First-principles data

InAl₃As₄ in Cm / DFT-PBEsol / theoretical smallest direct gap 1.169 eV
Hf2Ti3N5 in R-3m / DFT-PBE / average volume per atom 10.5 Å3/atom
TiSiO4 in Cmmm / DFT-PBEsol (remark: doubtful) / static relative permittivity 103.1; vs experiment: Ti0.5Si0.5O2 (alloy): static permittivity 23 (sol-gel film calcined at 600 C, 0.5 kHz to 13 MHz, approximate)
PtNiAl3 in P3m1, at 4 GPa / DFT (r2SCAN) / average volume per atom 14.4 Å3/atom
HgVSbO4 in P4322 / PBE+U / average volume per atom 16.8 Å3/atom
CoNiSi₄ in R-3m, ε_biax = -0.8% in the (0001) plane / DFT-PBEsol / average volume per atom 12.5 Å3/atom
carbon dioxide in Fd-3m / MACE-MPA-0+D3(BJ) (machine-learned potential) / incompressibility 296 GPa; vs experiment: CO2 (Pa-3): bulk modulus 8 GPa (from measured speeds of sound)
MgZnBi4O12 in Pm, -1.6% biaxial strain in the (001) plane / PET-OMat-S+D3(BJ) (machine-learned potential) / average volume per atom 13.4 Å3/atom
cubic rhenium(VI) oxide in Pm-3m, +1% uniaxial strain parallel to [001] / DFT-PBEsol (remark: without LO-TO splitting) / highest phonon wavenumber at q = 0 (without LO–TO splitting) 718 cm-1
NaCdBO₃ in C2/c / DFT (r2SCAN) / effective mass of electrons 0.44 m0
Cd₃In₂SiO₈ in Cm / DFT (r2SCAN) / theoretical band-gap energy 0.60 eV
Ti₂Zr₃O₁₀ in R-3m, pressure: 2 GPa / DFT-PBEsol / hole effective mass (harmonic mean over directions) 0.717 m0
Mg₃Zr₃Tl₂ in Amm2 / MACE-MPA-0 (machine-learned potential) / incompressibility 61 GPa
CuSrLaTeO₆ in F-43m / DFT-PBE / theoretical band-gap energy 0.00 eV
W₄SSe₇ in P3m1 / r2SCAN+D3(BJ) / formation energy -0.65 eV atom⁻¹
Mn₂CuCoGe₂ in P-6m2, +1.6% uniaxial strain parallel to [1-100] / DFT-PBE / average transverse strain -0.523 %
zinc-blende boron monophosphide / AM05 / theoretical smallest direct gap 3.334 eV; vs experiment: BP (F-43m): smallest direct gap 4.25 eV (film, photo- and electroreflectance)
TiPbPBr, sheet / hybrid DFT (HSE06) / theoretical band-gap energy 0.00 eV
Sc4YAlN6 in C2/m / SevenNet-l3i5 (machine-learned potential) / formation energy -1.69 eV atom⁻¹
GeSnSTe in P4/mmm / r2SCAN+SOC / average volume per atom 25.9 Å3/atom
fluorite-type Al₂Cu, ε_biax = +0.5% in the (111) plane / WC / electronic density of states near the Fermi level (within about 0.2 eV) 0.283 states/eV per atom / mean Fermi velocity ⟨vF⟩ 11.29 10⁵ m/s
GeSi₇ in R3m, +2% biaxial strain in (0001), no Poisson relaxation / GFN1-xTB (tight binding) / hole effective mass (harmonic mean over directions) 0.301 m0 / energy difference ΔE with respect to the unstrained lattice 10.45 meV atom⁻¹ / mean in-plane stress σ∥ (positive = tensile) 3.499 GPa
VNi₄ZnO₈ in F-43m / PBE+U / theoretical Eg sampled on the k-grid (possibly larger than the full-zone gap, set to 0 when less than 0.1 eV) 0.00 eV
MnNiCo₂ in P4mm / MEAM (force field) / incompressibility 187 GPa
NaScPd6O8 in Pm-3 / DFT-PBEsol / theoretical band-gap energy 0.00 eV
Zr₄SSeTe₆ in Pm / WC (remark: doubtful: it includes the strain energy of another functional's geometry) / formation energy -0.95 eV atom⁻¹
sulphur in P3₁21 / rSCAN / theoretical smallest direct gap 2.559 eV
Ni3HgC in Pm-3m / DFT (r2SCAN) / average volume per atom 11.4 Å3/atom
Y₄GaAlAs₆ in P3m1 / DFT-PBEsol / formation energy -0.70 eV atom⁻¹
Al₂PSb in P-4m2 / DFT-PBEsol / wavenumber of the lowest-lying optical phonon at the Brillouin zone centre (negative if imaginary) 91.31 cm-1
Mg3ZnO4 in Pm-3m, -0.5% uniaxial strain along [110] / PBE+D3 / average volume per atom 9.7 Å3/atom
CuPt-ordered GaAlAs2 in R3m / HSE06@PBE / theoretical band-gap energy 0.77 eV